DFT results

γ-Si3N4 (space group Fd-3m); PBE; lattice parameter a 7.790 Å; ρ_calc 3.942 g cm⁻³; mean nearest-neighbour (NN) spacing 1.817 Å; mean separation ⟨d⟩ between silicon and its 4 closest neighbors 1.857 Å; vs measured: a = 7.8 Å (γ, powder, X-ray diffraction), density = 4.012 g/cm³ (γ (cubic spinel), polycrystal)
hexagonal ordered Hf₀.₅Zr₀.₅As (space group P-6m2); PBE; N(E) within ~0.4 eV of E_F 0.344 states/eV per atom
trigonal S2 Se2 V1 W1 (space group P3m1), P dopant on a S site (P_S) (next to 3 V), dopant: P, 25%; r2SCAN+D3(BJ); N(E) within ~0.4 eV of E_F 0.270 states/eV per atom; spin polarization near the Fermi level -15.41 %; total magnetization of the cell 0.965 μ_B; largest local spin magnetic moment μ_spin 1.035 μ_B
CuAl2SiN4 (space group P-6m2), (11-20) surface, 7.9 Å film; PBE (remark: doubtful: it includes the strain energy of another functional's geometry); E_surf 1.4 J m-2
beta-InSe (space group P63/mmc), sheet, 2 layers; r2SCAN+D3(BJ); energy of cleavage 0.3 J m-2
tetragonal ordered Zr₀.₅Ti₀.₅Cu (space group P4/mmm), (110) surface, 8.9 Å thick film; PBEsol; net spin moment 0.0 μB/atom
trigonal Be1 Mg1 O2 (space group P3m1), (11-20) surface, 10.5 Å thick film; PBEsol; theoretical minimum direct energy gap 3.525 eV
β-lead(II) oxide, two-dimensional (2D) nanosheet, 3 layers thick; r2SCAN+D3(BJ); electron affinity (EA) 2.3 eV
tetragonal ordered InP₀.₆As₀.₄ (space group I-4m2); WC; theoretical band gap E_g 0.0 eV; vs measured: InP0.6As0.4 (alloy, F-43m): band gap = 0.93 eV (film, 4 K, photoluminescence)
alpha-Sr₃P₂O₈, neutral P vacancy (V_P), 52 atoms/cell; PBE; mean radial shift ⟨Δr⟩ of the defect's first neighbours (negative if inward) -0.281 Å; maximum atomic displacement in the host lattice 1.462 Å
hexagonal ordered Hf₀.₅Zr₀.₅N (space group P-6m2), (11-20) surface, 7.9 Å thick film; PBEsol; E_surf 2.8 J m-2
Ba4Sn2TiNbO12 (space group I4/mmm); r2SCAN; N(E) within ~0.4 eV of E_F 0.106 states/eV per atom
Hf2 Nb2 S10 Zr1, two-dimensional (2D) nanosheet; PBEsol; lattice parameter a 3.487 Å; b-axis length 30.25 Å; height difference Δz between the highest and lowest atoms 3.107 Å
Si3H, sheet, with F for the outermost H; HSE06; electron affinity (EA) 5.6 eV
tetragonal ordered Hf₀.₅Zr₀.₅O₂ (space group P-4m2), neutral Zr on the Hf site (Zr_Hf), vs. pure elements, 24 atoms/cell; LDA (remark: doubtful: it includes the strain energy of another functional's geometry); defect formation energy 0.0 eV
alpha-germanium telluride (space group R3m), (11-20) surface, 16.9 Å thick film; SCAN; theoretical band gap E_g 0.7 eV; vs measured: bulk GeTe (distorted rock salt, R3m): band gap = 0.6 eV
tetragonal As2 Ba1 Co1 Fe1 (space group I-4m2), (100) surface, 5.8 Å thick film; PBEsol (remark: doubtful); E_surf 1.4 J m-2
vanadium dioxide(R), (001) surface, 5.7 Å thick film; RPBE; N(E) within ~0.2 eV of E_F 0.493 states/eV per atom; spin polarization near the Fermi level 99.78 %; largest local spin magnetic moment μ_spin 1.139 μ_B
rhombohedral Ga1 Ge1 Sb1 Te4 (space group R3m), two-dimensional (2D) nanosheet, 2 layers thick; optB88-vdW; N(E) within ~0.2 eV of E_F 0.252 states/eV per atom
rhombohedral tungsten disulfide; revTPSS; hole eff. mass (directional harmonic avg.) 0.660 m₀; vs measured: WS2 (single-layer 2H, P63/mmc): hole mass = 0.45 m_e (monolayer, doped, 85 K, ARPES)
monoclinic ordered In₀.₂Al₀.₂Ga₀.₆N (space group P2/m); MACE-MPA-0+D3(BJ) (machine-learned potential); polycrystalline shear modulus in the Voigt-Reuss-Hill approximation 116.3 GPa; aggregate Young's modulus Y (VRH) 296.4 GPa; highest Γ-point phonon frequency of the simulation cell 646.1 cm⁻¹; enthalpy of mixing ΔH_mix from the R-3m end members InAl₄N₅ and InGa₄N₅ 12.73 meV atom⁻¹; VRH Poisson's ratio 0.274; polycrystalline longitudinal sound velocity 7.252 km/s
trigonal ordered Mg₀.₅Zn₀.₅O (space group P3m1); PW91; theoretical widest band gap in the vicinity of the Fermi level 1.530 eV; theoretical gap between the highest occupied and lowest unoccupied levels 1.530 eV; vs measured: Mg0.5Zn0.5O (alloy, P63mc): band gap = 4.5 eV (film)
rock-salt NaBr (space group Fm-3m); vdW-DF-cx; compression modulus 21 GPa; vs measured: bulk modulus = 19.9 GPa (rocksalt, 293 K)
Cd3STe2 (space group I-4m2), (100) surface, 9.1 Å film; HSE06@PBE; ionization energy 5.8 eV
alpha-zirconium monosilicide, (001) surface, 5.3 Å thick film; r2SCAN+rVV10 (remark: doubtful: it includes the strain energy of another functional's geometry); E_surf 2.6 J m-2
CdZnTe2 (space group P3m1); PBE0@PBE; theoretical band gap E_g 2.2 eV
tetragonal BaSnF₄ (barium tetrafluorostannate) (space group P4/nmm), two-dimensional (2D) nanosheet, 1-layer slab; PBE+D3(BJ); electron affinity (EA) 1.4 eV
tetragonal CoSi₂ (cobalt disilicide) (space group I4/mmm), Ge dopant on a Si site (Ge_Si), +1% biaxial strain in the (001) plane, 1/16 doping; PBEsol; N(E) within ~0.4 eV of E_F 0.359 states/eV per atom
trigonal Cd2 Mg1 O6 Zn3 (space group P31m), (10-10) surface, 5.1 Å thick film; r2SCAN; electron affinity (EA) 4.0 eV
MgCuAl2 (space group Cmcm); r2SCAN; lattice parameter a 3.982 Å; b-axis length 9.238 Å; c lattice constant 7.052 Å; vs measured: a = 4.012, b = 9.265, c = 7.124 Å (diffraction, on the paper's own axes)
rock salt strontium telluride (space group Fm-3m), (110) surface, 11.7 Å thick film; PBE; theoretical band gap E_g 1.4 eV; vs measured: bulk SrTe (Fm-3m): smallest direct gap = 3.6 eV (optical spectroscopy)
fluorite-type Al₂Cu; WC; N(E) within ~0.4 eV of E_F 0.272 states/eV per atom